{"compound": "CuAu-ordered Ga2AsP", "space_group": "P-4m2", "method": "the Wannier-Mott model (on r²SCAN's masses and permittivity)", "remark": "by the Wannier-Mott model", "theoretical binding energy of the exciton that the optical gap counts [eV]": 0.01}
{"compound": "(211) fcc Ag surface", "method": "r²SCAN+rVV10", "surface energy [J/m²]": 1.33, "measured": "Ag (Fm-3m): mean surface energy 1.13 J/m² (solid-vapor)"}
{"compound": "CaCo₂AsN", "space_group": "Cmcm, No. 63", "method": "r²SCAN+rVV10", "energy of the cheapest swap of two unlike atoms [eV]": 3.29}
{"compound": "CaW15Rh48", "space_group": "Fmm2", "method": "GGA-PBEsol", "bulk modulus [GPa]": 308}
{"compound": "(0001) Y₂CH₂ surface", "space_group": "P3̄m1, No. 164", "method": "r²SCAN+rVV10", "surface energy [J/m²]": 0.70}
{"compound": "Sr₅O₄", "space_group": "I4/m, No. 87", "method": "r²SCAN", "magnetic moment [μB per atom]": 0.00}
{"compound": "HfV2O6", "space_group": "Pbcn", "method": "r²SCAN+U", "density [g/cm³]": 6.81, "energy above competing phases [meV/atom]": 18}
{"compound": "CdZn15Al16O16N16", "space_group": "Cm", "method": "r²SCANh", "formation energy [eV per atom]": -1.70}
{"compound": "orthorhombic CaFeO₃", "method": "r²SCAN", "elongation of the equilibrium shape": 1.04, "flatness of the equilibrium shape": 1.01, "mean surface energy of the equilibrium shape [J/m²]": 1.006, "formation energy of a 5 nm particle [eV per atom]": -2.189, "sphericity of the equilibrium shape": 0.92}
{"compound": "Sc₂NiAg", "space_group": "P4/mmm, No. 123", "method": "r²SCAN", "spin polarisation of the current, negative for the minority spin [%]": 0.00, "lowest plasma frequency of any direction [eV]": 5.39, "highest plasma frequency of any direction [eV]": 5.46, "resistivity times mean free path [10⁻¹⁶ Ω m²]": 9.2, "resistivity times mean free path, along the best axis [10⁻¹⁶ Ω m²]": 9.2, "resistivity times mean free path, along the worst axis [10⁻¹⁶ Ω m²]": 9.2}
{"compound": "(101̄) CsGaP surface", "space_group": "C2/m, No. 12", "method": "r²SCAN+rVV10", "remark": "perhaps lowered by a distortion", "surface energy [J/m²]": 0.18}
{"compound": "GdAuTe₂", "space_group": "P3m1, No. 156", "method": "HSE", "theoretical band gap [eV]": 0.98}
{"compound": "Tl₂SnAs₂O₆", "space_group": "R3̄m, No. 166", "method": "r²SCAN+rVV10", "magnetic moment [μB per atom]": 0.00}
{"compound": "HfMoN₂", "space_group": "P6₃/mmc, No. 194", "method": "r²SCAN", "density [g/cm³]": 11.61, "cohesive energy [eV/atom]": 6.38, "states at Fermi level [per eV per atom]": 0.269}
{"compound": "Ti₂ZnO", "space_group": "Cmcm, No. 63", "method": "r²SCAN", "remark": "the magnetic order is undecided", "largest atomic moment [μB]": 0.38, "magnetisation [T]": 0.00, "size of the spin polarisation at Fermi level [%]": 0.00, "lead of parallel spins over the best other order [meV per magnetic atom]": -3}
{"compound": "(321) aluminate sodalite Ca₄Al₆O₁₂S surface", "method": "r²SCAN", "remark": "may be polar", "surface energy [J/m²]": 1.44}
{"compound": "Rb4MgCl6", "space_group": "R-3c", "system": "(11-20) surface", "method": "r²SCAN+rVV10", "ionization energy [eV]": 6.15}
{"compound": "(100) LuPt₂Si surface", "space_group": "Pnma, No. 62", "method": "GGA-PBEsol", "work function [eV]": 3.13}
{"compound": "Sc₅TlGa₂", "space_group": "I4/mcm, No. 140", "method": "r²SCAN+rVV10", "formation energy [eV per atom]": -0.56}
{"compound": "δ-Y₂S₃", "space_group": "P2₁/m, No. 11", "method": "r²SCAN", "volume [Å³ per atom]": 23.9, "measured": "volume 23.57 Å³/atom (293 K, diffraction)"}
{"compound": "YCu₅", "space_group": "F4̄3m, No. 216", "method": "r²SCAN", "theoretical band gap [eV]": 0.00}
{"compound": "NiSbTe", "space_group": "P213", "system": "(100) surface, sites: 2", "method": "RPA, on RPBE's structures", "adsorption energy of CO in the RPA [eV]": -0.57}
{"compound": "Y₃CuGe₃", "space_group": "Imm2, No. 44", "method": "r²SCAN", "formation energy [eV per atom]": -0.82}
{"compound": "Pr₂GaTe", "space_group": "Cmcm, No. 63", "method": "r²SCAN", "remark": "4f moments left out; the magnetic order is undecided", "magnetic moment [μB per atom]": 0.09}